Computed values

SevenNet-0 (machine-learned potential) run on Rb2PbO3 (Cmcm), +0.8% uniaxial strain along [100] finished: volume = 21.5 Å³ per atom [lab value: unstrained Rb2PbO3 (Cmc21): volume 20.34 Å³/atom (diffraction)]
PBE+D3(BJ) run on HfPtSe2Te2 (Pm) finished: shortest Pt–neighbor distance in the first coordination shell = 2.606 angstrom, longest Pt bond length in the first coordination shell = 2.779 angstrom
SCAN run on VN (P6_3mc), +1.5% biaxial strain in the (0001) plane, other dimensions held finished: density of states at the Fermi level = 0.481 states/eV per atom, average electron speed at the Fermi level = 2.348 10⁵ m/s
DFT (PBEsol) run on CTiO4 (F-43m) (remark: without LO-TO splitting) finished: maximum zone-center phonon frequency (no LO-TO splitting) = 1157 cm⁻¹
DFT (PBEsol) run on hexagonal Ni2P, on the lattice of Mn2P finished: mean density of states in a window of roughly ±0.2 eV centred on EF = 0.680 states/eV per atom
DFT (PBEsol) run on BaSrHf2O6 (Cmmm) (remark: without LO-TO splitting) finished: maximum zone-center phonon frequency (no LO-TO splitting) = 801 cm⁻¹
EAM (force field) run on TiWAl2Co2 (C222_1) finished: compression modulus = 144 GPa
SevenNet-l3i5 (machine-learned potential) run on Pd2GeSi (P4/mmm), at 8 GPa (remark: doubtful: it relaxed to a cell whose proportions differ from the given one's by over 8%) finished: volume = 14.7 Å³ per atom
PET-MAD-S 1.6 (machine-learned potential) run on rhombohedral perovskite HgTiO3 (R-3c) finished: volume = 11.4 Å³ per atom
r2SCAN meta-GGA run on tapiolite-(Mn) (MnTa2O6), on the lattice of MgTa2O6 finished: maximum spin magnetic moment on a single atom = 4.334 μ_B
HSE06@PBE run on Sn3S4Se2 (P3m1) finished: calculated band gap = 1.42 eV
DFT (PBEsol) run on rhombohedral Sb (R-3m) finished: lowest Γ-point phonon frequency excluding acoustic modes (imaginary reported as negative) = 88.43 cm⁻¹
r2SCAN meta-GGA run on Mg3Zn5S8 (Pm) finished: volume = 20.7 Å³ per atom
DFT (PBEsol) run on CaAl2Ge2 (P-3m1) finished: ρ0 × λ (∥ c) = 93.73 10⁻¹⁶ Ω m²
DFT (PBE) run on TiNb2CN2 (I4mm), +6.75% shear strain between [001] and [100] finished: mean density of states in a window of roughly ±0.2 eV centred on EF = 0.417 states/eV per atom, strain energy = 20.66 meV per atom, tangential stress = 9.265 GPa
r2SCAN+D3(BJ) run on NbPtTe4 (P2/m), at 1.5 GPa finished: calculated band gap = 0.00 eV
PBE0@PBE run on CdZn3O4 (P-4m2) finished: calculated band gap = 2.54 eV [lab value: CdZn3O4 (alloy, P63mc): band gap 2.46 eV (film, near-band-edge luminescence)]
PET-OMat-S (machine-learned potential) run on Co2NiIn (I4/mmm), +1.2% biaxial strain in the (001) plane finished: strain energy = 1.801 meV per atom, average in-plane stress (σxx + σyy)/2 (tensile > 0) = 1.754 GPa
DFT (PBE) run on RbTbNiS3 (Cmcm) finished: cell length a = 3.980 angstrom, b-axis lattice constant = 14.65 angstrom, unit-cell edge length c = 10.52 angstrom
r2SCAN+D3(BJ) run on SiS2-type BeCl2 finished: longest Be bond length in the first coordination shell = 2.025 angstrom
rSCAN run on face-centered cubic Ta finished: volume = 18.6 Å³ per atom [lab value: Ta (P-421m): volume 18.34 Å³/atom (diffraction)]
DFT (PBE) run on CuAl3 (P4/mmm) finished: volume = 15.1 Å³ per atom
DFT (PBE) run on Fe3Pt2Ni3 (Pmmm) finished: mean density of states in a window of roughly ±0.2 eV centred on EF = 0.682 states/eV per atom, spin polarization near EF = -42.17 %, maximum spin magnetic moment on a single atom = 2.897 μ_B
DFT (PBEsol) run on BaSrZrRuO6 (Pmmm) finished: formation energy from the elements = -2.63 eV per atom
DFT (PBE) run on K2NiF4-type Ca2SiO4 finished: formation energy from the elements = -2.90 eV per atom [lab value: Ca2SiO4 (phase not stated): formation enthalpy -538.5 kcal/mol (298 K)]
revPBE run on TiSiO4 (C2) (remark: doubtful: it includes the strain energy of another functional's geometry) finished: formation energy from the elements = -2.74 eV per atom
DFT (PBE) run on HfSi2N4 (Cc), -2.4% uniaxial strain along [100] finished: longest Si bond length in the first coordination shell = 1.917 angstrom, strain averaged over the two transverse directions = 0.591 %
DFT (PBE) run on CuCo2O4 (Fd-3m) finished: mass density = 6.080 g/cm^3, mean nearest-neighbour distance = 1.925 angstrom, cell length a = 8.124 angstrom, ⟨dNN⟩ (Co site, 6-fold coordination) = 1.917 angstrom [lab value: a = 8.04 Å (spinel)]
LDA+U run on MnSnO4 (Cmmm) finished: net magnetization = 0.50 μB/atom
DFT (PBE) run on cubic CaZrO3 (Pm-3m) finished: CBM effective mass = 0.53 m0
DFT (PBE) run on TaW3 (Ama2), +0.75% uniaxial strain along [001] finished: mean density of states in a window of roughly ±0.2 eV centred on EF = 0.649 states/eV per atom, strain energy = 0.585 meV per atom, uniaxial tensile stress (negative in compression) = 1.644 GPa
r2SCAN meta-GGA run on SrPbSn2O6 (Pmm2) (remark: doubtful) finished: harmonic average of the effective mass of holes over crystal directions = 1.696 m0